DFT results

La3RuSn [Pm-3m], at 4 GPa by HSE12s → mean atomic volume 30.0 A^3/atom
LaInH6 [R-3m, rhombohedral] by r2SCAN (remark: doubtful: the cell is unstable against strain in DFT) → C11 92.06 GPa, C12 51.04 GPa, C13 29.71 GPa, C33 83.78 GPa, C44 5.59 GPa
CsNaLiNiO2 [I-4m2] by PET-OMat-S (machine-learned potential) → wavenumber of the lowest-lying optical phonon at the Brillouin zone centre (negative if imaginary) -198.7 1/cm
In6WO12 [R-3, rhombohedral], under uniaxial strain of +3.6% in the [0001] direction by r2SCAN → average transverse strain -1.120 %
vanadium diboride [R-3m, rhombohedral], lattice parameters set to CrB2 values by HSE06 → D(E) averaged from about 0.2 eV below to about 0.2 eV above EF 0.094 states/eV per atom
NaMg5 [P6/mmm, hexagonal], lattice parameters set to SrMg5 values by HSE06 → C33 64.79 GPa, C44 21.02 GPa, ν (Hill average) 0.181, speed of sound (longitudinal, polycrystalline) 5.736 km s⁻¹, polycrystalline transverse sound velocity 3.578 km s⁻¹, Debye temperature derived from elastic moduli 386.0 K
TaNbAsO7F [Amm2, orthorhombic] by PBEsol → mean atomic volume 11.2 A^3/atom
Nb2Ru3IrCo2 [Pmm2, orthorhombic], under 10 GPa pressure by PBEsol → mean atomic volume 13.1 A^3/atom
Co4PtPd2Ni3 [P4mm, tetragonal] by EAM (force field) → C44 98.58 GPa, ν (Hill average) 0.354, speed of sound (longitudinal, polycrystalline) 4.863 km s⁻¹, polycrystalline transverse sound velocity 2.312 km s⁻¹, Debye temperature derived from elastic moduli 336.2 K
FeB-type manganese monoboride [Pnma, orthorhombic], moments alternating up-down-up-down by LDA → highest spin moment of any atom 0.607 Bohr magnetons
BaAg2SnSe4 [P2, monoclinic] by PBEsol → mean atomic volume 26.0 A^3/atom; vs measured: BaAg2SnSe4 (I222): volume = 27.81 Å³/atom (298 K, diffraction)
Ag2InGaTe4 [I-42m, tetragonal] by r2SCAN → C33 58.95 GPa, C44 21.26 GPa, ν (Hill average) 0.342, speed of sound (longitudinal, polycrystalline) 3.341 km s⁻¹, polycrystalline transverse sound velocity 1.639 km s⁻¹, Debye temperature derived from elastic moduli 172.1 K
Fe9O10 [P-1, triclinic] by HSE06 (remark: not the ground state; doubtful: it includes the strain energy of another functional's geometry) → heat of formation -1.52 eV atom⁻¹
tantalum dioxide [I41/amd, tetragonal] by r2SCAN → density ρ 10.04 g cm⁻³, nearest-neighbor distance averaged over all atoms 2.006 Å, a 4.012 Å, c-axis length 8.751 Å, minimum distance from Ta to any other atom 2.006 Å; vs measured: TaO2 (phase not stated): density = 10 g/cm³ (tetragonal)
AuGaS2 [P42/m, tetragonal] by HSE06 → computed smallest valence-to-conduction band gap at the same k-point 4.459 eV, G_Hill 5.67 GPa, E_Hill 14.03 GPa, C11 17.37 GPa, C12 -4.31 GPa, C13 5.17 GPa
scandium(III) oxide [R-3c, rhombohedral] by LDA → mean atomic volume 11.2 A^3/atom; vs measured: Sc2O3 (Ia-3): volume = 11.80 Å³/atom (diffraction)
MnCoS2 [P-4m2, tetragonal] by rev-vdW-DF2 → optical reflectance for 589 nm light 50.44 %, index of refraction n for 589 nm light 3.172, imaginary refractive index (589 nm) 2.863, index of refraction n for 193 nm light 1.773, imaginary refractive index (193 nm) 1.788
Pb2Mg2SSe3 [P4mm, tetragonal], under 3 GPa pressure by HSE06 → ΔV/V -5.174 %
ZrPtS3Se [Pm, monoclinic] by PBE0 → strong optical absorption onset E_onset at 10 μm⁻¹ 2.629 eV, optical reflectance for 589 nm light 30.41 %, index of refraction n for 589 nm light 3.459, imaginary refractive index (589 nm) 0.003, index of refraction n for 193 nm light 2.525, imaginary refractive index (193 nm) 1.787
MgPt2 [Fd-3m, cubic], lattice parameters set to MgNi2 values by LAK → D(E) averaged from about 0.2 eV below to about 0.2 eV above EF 0.528 states/eV per atom
FeVO4 [Cmmm] by BLYP (remark: doubtful) → total magnetic moment per atom 0.27 μ_B/atom
VHfCN [R3m, rhombohedral], under uniaxial strain of +0.75% in the [1-100] direction by r2SCAN → D(E) averaged from about 0.2 eV below to about 0.2 eV above EF 0.447 states/eV per atom, average vF 4.031 10⁵ m/s, elastic strain energy 0.823 meV/atom, uniaxial tensile stress (negative in compression) 3.424 GPa
WFeIr2 [P4/mmm, tetragonal] by PBEsol+DMFT → highest long-lived on-site d-electron moment in the paramagnetic (PM) phase 0.339 Bohr magnetons, largest instantaneous d-electron local moment 1.813 Bohr magnetons, m*/m_band 1.291
Co5NiGe4 [Pm, monoclinic] by BEEF-vdW → D(E) averaged from about 0.2 eV below to about 0.2 eV above EF 0.858 states/eV per atom, electron spin polarization in an energy window around EF -18.27 %, highest spin moment of any atom 0.965 Bohr magnetons
SnGeSe2 [Pm, monoclinic], under uniaxial strain of -1.5% in the [010] direction by HSE06@PBE → computed smallest valence-to-conduction band gap at the same k-point 1.327 eV
Pb4SnSe3Te2 [R3m, rhombohedral] by PBEsol → computed bandgap 0.17 eV
InGa3PSb3 [Amm2, orthorhombic] by r2SCAN → median photon energy of the optical transitions 3.434 eV
Rh7Sn3 [C2/m, monoclinic], under uniaxial strain of -1.5% in the [010] direction by PBEsol → mean atomic volume 15.3 A^3/atom
LaCo3CuC [P6/mmm, hexagonal] by MACE-MPA-0 (machine-learned potential) → mean atomic volume 12.9 A^3/atom
CaAuZn3 [I4mm] by r2SCAN → K0 70 GPa
ZnGa2Se4 [R3m] by r²SCAN+D3(BJ) → density ρ 5.362 g cm⁻³, nearest-neighbor distance averaged over all atoms 2.433 Å, a 3.849 Å, c-axis length 37.70 Å, mean radius of the first coordination shell around the gallium site 2.542 Å; vs measured: ZnGa2Se4 (defect chalcopyrite (uncertain)): density = 5.21 g/cm³
δ-Al3Ni2 by PET-OMat-S (machine-learned potential) → mean atomic volume 13.8 A^3/atom